First-principles data

rutile VO2 in P42/mnm, (001) biaxial strain, ε = +2.4%; BLYP; net moment: 0.3 μB per atom
Hf3ZrS5Se3 in Pm; PET-OMAD-S+D3(BJ) (machine-learned potential); lowest optical phonon at the zone centre (negative if imaginary): 33.57 cm⁻¹
BaSrHf2O6 in P4/mmm, (110) biaxial strain, ε = -0.8%; GGA-PBEsol; energy relative to the unstrained cell: 0.947 meV/atom; mean in-plane stress, positive in tension: -2.884 GPa
3R-WS2 in R3m, (0001) biaxial strain, ε = -4.5%; GW (G0W0 from PBEsol); computed band gap: 1.5 eV [experimental value: unstrained WS2 (3R, R3m): optical gap = 2.07 eV]
RuVNi2Si8 in P4/mmm; PET-OMat-S (machine-learned potential); bulk modulus: 146 GPa
GaN in P63/mmc; r2SCAN+D4 (remark: without LO-TO splitting); top optical phonon: 675 cm⁻¹ [experimental value: GaN (F-43m): highest zone-centre phonon = 552 cm⁻¹]
cubic perovskite CsCaF3 in Pm-3m; r2SCAN meta-GGA; density: 4.144 g/cm³; mean distance to the nearest neighbour: 2.446 Å; lattice constant a: 4.517 Å; mean distance from the Ca site to its 6 nearest neighbours: 2.259 Å [experimental value: a = 4.522 Å (perovskite)]
Ru in I4/mmm; r2SCAN meta-GGA; density of states within about 0.4 eV of the Fermi level: 1.929 states/eV per atom
CsRbGa6 in Cm, +1.8% shear strain between [010] and [100]; GGA-PBEsol; energy relative to the unstrained cell: 0.656 meV/atom; shear stress: 0.466 GPa
ordered AlSe0.75S0.25 in P3m1; DFT-LDA; bulk modulus: 34 GPa
GeSi2 in I-4m2, biaxially strained by +1% in the (001) plane, cell otherwise fixed; HSE06 hybrid DFT; computed band gap: 1.0 eV
ordered W0.5Mo0.5O3 in P4cc; GGA-PBEsol; lowest optical phonon at the zone centre (negative if imaginary): -189.0 cm⁻¹
Co2Pt2PdNi in C2/m, (001) biaxial strain, ε = -0.5%; GGA-PBE; longest distance from Pt to its first shell of neighbours: 2.700 Å; strain normal to the (001) plane: 0.470 %
Ta in Fm-3m; EAM (force field); energy relative to the bcc structure: 228.4 meV/atom
Ba2Pd4PGe3 in P4mm; PET-OMat-S (machine-learned potential); lowest optical phonon at the zone centre (negative if imaginary): 59.19 cm⁻¹
CsTlMnO2 in C2/m; PBE+U; largest spin moment on one atom: 4.480 μB